Simulation summary

formula & space group & system & experiment & method & remark & theoretical E$_g$^dir [eV] \\
\hline
Cd$_2$SrSb$_2$ & No. 164 & - & - & PBE0 & - & 1.18 \\
monoclinic Ga2S3 & Cc & - & band gap 2.8 eV & r²SCAN & - & 2.33 \\
InTlP$_2$Se$_6$ & No. 2 & - & - & r2SCANh & - & 2.51 \\
CsScSe$_2$O$_6$ & No. 62 & - & optical gap 5.2 eV (298 K, UV-vis diffuse reflectance) & HSE06 & - & 5.92 \\
Tl$_3$VS$_4$ (thallium vanadium sulfide) & No. 217 & - & band gap 1.8 eV & revTPSS & - & 1.98 \\
spinel CdCr2O4 & Fd-3m & - & - & r2SCANh & - & 3.67 \\
Ba3Dy2P4S16 & Pbcn & on the r2SCAN structure & - & HSE06 & 4f levels left out & 3.41 \\
BiO(IO$_3$) (bismuth oxyiodate) & No. 29 & - & - & HSE06 & - & 4.08 \\
VAgK$_2$S$_4$ & No. 70 & geometry from r2SCAN plus rVV10 nonlocal correlation & - & G₀W₀@PBE & - & 2.77 \\
La$_2$O$_2$Te (lanthanum oxytelluride) & No. 139 & at the r2SCAN geometry & - & PBE0 & - & 3.72 \\
Cs2CuNbSe4 & Fddd & on the r2SCAN+rVV10 structure & - & HSE06 & - & 2.91 \\
wulfenite (PbMoO4) & I41/a & - & - & HSE06, corrected for spin-orbit coupling & - & 3.95 \\
Ba2B6O9(OH)4 & P21 & - & - & revPBE & - & 5.30 \\
Sn$_2$P$_2$Se$_6$ (tin selenohypodiphosphate) & No. 14 & - & band gap 1.73 eV (single crystal) & AM05 & - & 1.23 \\
SnGa$_4$S$_7$ & No. 7 & at the r2SCAN geometry & band gap 3.1 eV (monoclinic) & mTASK & - & 3.84 \\
α-gallium fluoride & - & at the r2SCAN geometry & band gap 9.8 eV & an optimally tuned hybrid with spin-orbit coupling & - & 10.91 \\